Simulation summary

## In2GaAlPAs3 (space group Fmm2)
DFT (r2SCAN) results
volume: 24.8 Å3/atom

## Mg4Zn2S4TeSe (space group Cm)
PET-MAD-S 1.6+D3(BJ) (machine-learned potential) results
volume: 23.3 Å3/atom

## ZrMoGe (space group Pnma)
DFT (PBEsol) results
volume: 17.1 Å3/atom

## Mg3CdB8 (space group P6/mmm)
SevenNet-0 (machine-learned potential) results
volume: 10.1 Å3/atom

## MgI2 (space group P3m1)
rVV10 results
volume: 34.7 Å3/atom
experiment: MgI2 (P-3m1): volume 34.18 Å³/atom (150 K, diffraction)

## WPd3 (space group Pmmn)
EAM (force field) results
volume: 15.8 Å3/atom

## BaSrB2F10 (space group Imm2)
DFT (PBEsol) results
volume: 13.0 Å3/atom

## PbTiO3 (space group C2/m)
DFT (PBEsol) results
volume: 13.6 Å3/atom
experiment: PbTiO3 (P4mm): volume 12.66 Å³/atom (90 K, diffraction)

## Sc2ZrCoCu2Al3 (space group Amm2)
DFT (r2SCAN) results
volume: 16.3 Å3/atom

## alpha-Sr2VO4 (space group I4/mmm)
DFT (PBEsol) results
volume: 12.9 Å3/atom
experiment: volume 13.22 Å³/atom (diffraction)

## Mo2WPt6CuNi2 (space group Cmmm)
r²SCAN+rVV10 results
volume: 14.0 Å3/atom

## TaRuRhGa (space group I-4m2)
PET-OMAD-S (machine-learned potential) results
volume: 14.5 Å3/atom